DFT results

NiO₄W in P2/c, #13, (001) face, 4.9 Å thick
functional: HSEsol
remark: not the ground state
highest spin moment of any atom: 1.631 μB

Br₂ClCr, ultrathin sheet
functional: PBE
highest spin moment of any atom: 3.153 μB

ilmenite NiO₃Ti in R3̄, #148, (101̄1) face, 8.4 Å thick
functional: PBE
highest spin moment of any atom: 1.523 μB

AgC₂FeO₆ in R3̄, #148
functional: r2SCAN
remark: not the ground state
highest spin moment of any atom: 3.974 μB

CrO₄V in I4₁md, #109, (110) face, 4.6 Å thick
functional: PBE
highest spin moment of any atom: 2.625 μB

C2/c clinoferrosilite (FeO₃Si), (001) face, 7.5 Å thick
functional: r²SCAN+rVV10
highest spin moment of any atom: 3.485 μB

NaLiMnTa3O8 in R3m
functional: PBE
highest spin moment of any atom: 3.613 μB

BaMn₂Sb₂ in I4/mmm, #139
functional: PBEsol
highest spin moment of any atom: 3.509 μB
measured: ordered moment 3.83 μB (tetragonal ThCr2Si2-type, single crystal, for Mn, 6 K, single-crystal neutron diffraction)

CoFe₂Ni₂ in I4mm, #107
functional: PBEsol
highest spin moment of any atom: 2.371 μB

ordered MoSe₁.₅Te₀.₅ in P3̄m1, #164, Sb_Te, site fraction 1/6
functional: HSE06
highest spin moment of any atom: 0.088 μB

Cl₃FeK in Pnma, #62, (001) face, 14.2 Å thick
functional: PBEsol
highest spin moment of any atom: 3.417 μB

AlGa₂InO₆ in R3, #146, Zn_In, site fraction 1/4
functional: PBE
highest spin moment of any atom: 0.080 μB

ordered Ga₀.₅Al₀.₅N in C222, #21, Hg_Al, -1.5% equibiaxial strain in (110) ∥ cubic {100}, replacing 1 in every 8
functional: r2SCAN
highest spin moment of any atom: 0.087 μB

AsO₄V in Cmcm, #63
functional: LDA
highest spin moment of any atom: 1.999 μB

MgVF5 in C2/c
functional: LDA+U
highest spin moment of any atom: 1.857 μB

rhodochrosite (CMnO₃)
functional: r2SCAN
highest spin moment of any atom: 4.549 μB
measured: ordered moment 5 μB (calcite, for Mn)